First-principles data

Compound  Space group  Case  measured  Method  Theoretical band-gap energy [eV]
zinc-blende ZnSe  #216  at 1 GPa  ZnSe (F-43m) at ambient pressure: band gap = 2.8 eV (0 K)  HSE06@PBE  2.46
alpha-BeSO4  -  -  -  HSE06@PBE  9.07
ordered Al0.75Ga0.25N  #115  -  Al0.75Ga0.25N (alloy, P63mc): band gap = 5.2 eV (film, doped, 295 K, photoluminescence)  B3LYP  5.15
alpha-B  -  -  B (phase not stated): band gap = 1.55 eV (298 K)  r²SCAN+rVV10  1.57
scandium indium nitride Sc2InN3  #164  -  -  LDA  0.92
elpasolite Cs2NaYBr6  Fm-3m  -  -  HSE06@PBE  5.62
rock-salt SnAs  -  +2% uniaxial strain along [001], other dimensions held  -  PBE  0.00
antiperovskite AlLa3N  #221  on the lattice of La3InN  -  r2SCAN  0.00
rhombohedral YOF  #166  -  band gap = 7.2 eV (powder)  PBE0@PBE  7.59
hexagonal LiO  -  at 1.5 GPa  LiO (P63/mmc) at ambient pressure: optical gap = 3.0 eV (powder, 295 K, UV/Vis diffuse reflectance)  BLYP+D3(BJ)  1.89
YSc2GaN4  Cmmm  on the lattice of YSc2InN4  -  PBE0  2.32
villiaumite (NaF)  -  +1% uniaxial strain along [111]  unstrained NaF (Fm-3m): band gap = 11.5 eV (approximate)  HSE06@PBE  8.40